## BF6InSr in P1, free-standing 2D crystal, 1 layer
TM results
theoretical band gap: 3.45 eV

## TiSe2 (titanium(IV) selenide) in P6_3/mmc, free-standing 2D crystal, 2 layers
rev-vdW-DF2 results
theoretical band gap: 0.00 eV
measured: TiSe2 (single layer, (1x1) normal phase, P-3m1): band gap 0.1 eV (monolayer, film, 300 K, ARPES)

## BRh2, (001) slab, about 8 Å thick
HSE06 results
theoretical band gap: 0.00 eV

## chloromagnesite (anhydrous magnesium chloride), free-standing 2D crystal, 2 layers
rSCAN results
theoretical band gap: 6.79 eV
measured: bulk MgCl2 (R-3m): band gap 9.2 eV

## Ca2LuO8Y3 in Cm
HSE06 results
theoretical band gap: 4.71 eV

## BeHgS2 in Pna2_1
HSE06 results
theoretical band gap: 2.61 eV

## FeMnMo2V4 in Pmm2
HSE12 results
theoretical band gap: 0.00 eV

## AsSc4Te4 in I4/m
HSE06 results
theoretical band gap: 0.00 eV

## S2Sc2Te in Immm, (010) surface, 12.6 Å film
HSE06 results
theoretical band gap: 1.92 eV

## CaLa2Zn in Immm, (001) surface, 6.1 Å film
HSE06 results
theoretical band gap: 0.00 eV

## PbSe2Sn in Cmmm
PBEsol results
theoretical band gap: 0.00 eV

## LuPtAl in Pnma, (100) surface, 10.0 Å film
r²SCAN+SOC results
theoretical band gap: 0.00 eV

## AlF6K2, (10-10) slab, about 10 Å thick (on the ordered crystal's own axes), with Na for the outermost K
LDA results
theoretical band gap: 0.00 eV

## CoRh2Sn in I4/mmm, (100) surface, 6.0 Å film
PBEsol+DMFT results
theoretical band gap: 0.00 eV

## Ag2Cr2S6Sb in C2/m, (010) surface, 16.1 Å film
TM results
theoretical band gap: 0.49 eV

## CsHO in Pnma, (010) surface, 8.6 Å film
PBEsol results
theoretical band gap: 2.41 eV